First-principles data

Task: estimate the AM05 result for InBN2 (R3m) (at 10 GPa).
Answer: mean electron effective mass 0.19 electron masses

Q: What does DFT (PBEsol) give for HgCdS2 (#156)?
A: The lowest optical phonon at the zone centre (negative if imaginary) is 32.71 cm⁻¹.

Q: What does DFT (r2SCAN) give for HfSSe (#160) (+2.4% [1-100] uniaxial strain)?
A: The calculated band gap is 0.43 eV.

Task: estimate the DFT (r2SCAN) result for CuHf3 (#221).
Answer: density 12.98 g/cm³ and lattice constant a 4.247 Å

Task: estimate the DFT (PBE) result for CrWB8 (#12) (under biaxial strain of -1.5% in the (100) plane).
Answer: density of states within about 0.2 eV of the Fermi level 0.108 states/eV per atom, energy relative to the unstrained cell 7.602 meV/atom and mean in-plane stress, positive in tension -9.919 GPa

Q: What does PET-OMat-S (machine-learned potential) give for D019 MoCo3 (P63/mmc)?
A: The formation energy is -0.07 eV per atom.
Experiment gives MoCo3 (P63/mmc) a formation enthalpy of -21.2 kJ/mol (298 K, solid-electrolyte emf data).

Q: What does DFT (PBEsol) give for Mn2HfSr3O9 (#99) (under biaxial strain of -0.75% in the (001) plane)?
A: The net magnetic moment is 0.01 μB per atom.

Task: estimate the DFT (PBEsol) result for NbTiSi2 (#166).
Answer: formation energy -0.39 eV per atom

Q: What does DFT (PBEsol) give for caesium hexafluoroarsenate (#148) (fixed RbAsF6 cell)?
A: The mean distance to the nearest neighbour is 1.918 Å and the mean distance from the Cs site to its 12 nearest neighbours is 3.053 Å.

Task: estimate the PBE+U result for Mn3La4O12 (#148).
Answer: net magnetic moment 0.47 μB per atom

Task: estimate the DFT (PBEsol) result for InGaN2 (#166).
Answer: volume 11.0 Å³ per atom

Q: What does DFT (LDA) give for a sheet of tungsten(IV) sulfide (in-plane strain: +1.5%, biaxial)?
A: The ionization potential is 5.96 eV.